compound  space group  functional  result  experimental value
Mg2MnI6  P-31m  r2SCAN+U+rVV10  ΔEf -1.10 eV atom⁻¹  -
Na2RaSnS4  I-42m  r2SCAN+rVV10  Bader volume averaged over Na sites 10.3 Å3; Bader volume averaged over Ra sites 31.9 Å3; Bader volume averaged over Sn sites 17.7 Å3; Bader volume averaged over S sites 36.4 Å3  -
EuGa2  Imma  r2SCAN  ΔEf -0.63 eV atom⁻¹  -
FeIn2O4  I41/amd  r2SCAN+U  shear modulus G 54.2 GPa; E 145 GPa; Poisson's ratio ν 0.34; volumetric mass density 6.38 g/cc; B 153 GPa; universal elastic anisotropy index 0.70  -
Y2RuAuAl4  Amm2  r2SCAN  electronic density of states at the Fermi level N(EF) 0.54 per eV per atom  -
MnCr2O4  Pnma  r2SCAN+U  atomic volume 9.7 Å3/atom  MnCr2O4 (Fd-3m): volume 10.72 Å³/atom (diffraction)
CsK2Ag3P2  R-3m  r2SCAN+rVV10 shifted to the HSE06 gap  refractive index n (λ → ∞) 2.71; electronic dielectric constant 7.34; refractive index at a wavelength of 589 nm 3.35; zero-frequency electronic birefringence Δn(0) 0.125; birefringence Δn at 589 nm 0.392; direct absorption onset at α = 1 μm⁻¹ 1.65 eV  -
Na3POSe3  Cmc21  r2SCAN shifted to the HSE06 gap  refractive index at 589 nm for light polarized along a 2.22; refractive index n along [010] at λ = 589 nm 2.18; refractive index nc at 589 nm 1.96  -
KEu(SO4)2  P-1  r2SCAN  europium site moment 6.00 μB  -
C11H11F2NO3  P21  r2SCAN+rVV10  atomic volume 9.3 Å3/atom  -
SrCaPdPt  Amm2  r2SCAN  bulk elastic modulus 53 GPa  -
Ca2PdPt3Sb4  P-4m2  r2SCAN  CIE 1976 lightness 72; CIELAB a* 10; b* (CIELAB color) 8; CIE 1976 a,b chroma 13  -
antiperovskite MgCo3C  Pm-3m  r2SCAN  CIE 1976 lightness 78; CIELAB a* 4; b* (CIELAB color) 0.00; CIE 1976 a,b chroma 4  -
Mg3Si4O10(O2)  Cc  r2SCAN+rVV10  elastic stiffness C44 16.3 GPa; elastic stiffness C55 3.5 GPa; elastic stiffness C66 81.3 GPa; elastic stiffness C15 -7.8 GPa; elastic stiffness C25 -6.1 GPa; elastic stiffness C35 -0.8 GPa  -
Pd5Cu7  C2/m  r2SCAN  Pd–Cu nearest-neighbor distance 2.55 Å; minimum Cu–Cu interatomic distance 2.59 Å  -
Ca4AuIn  P21/m  r2SCAN  computed Eg 0.00 eV  -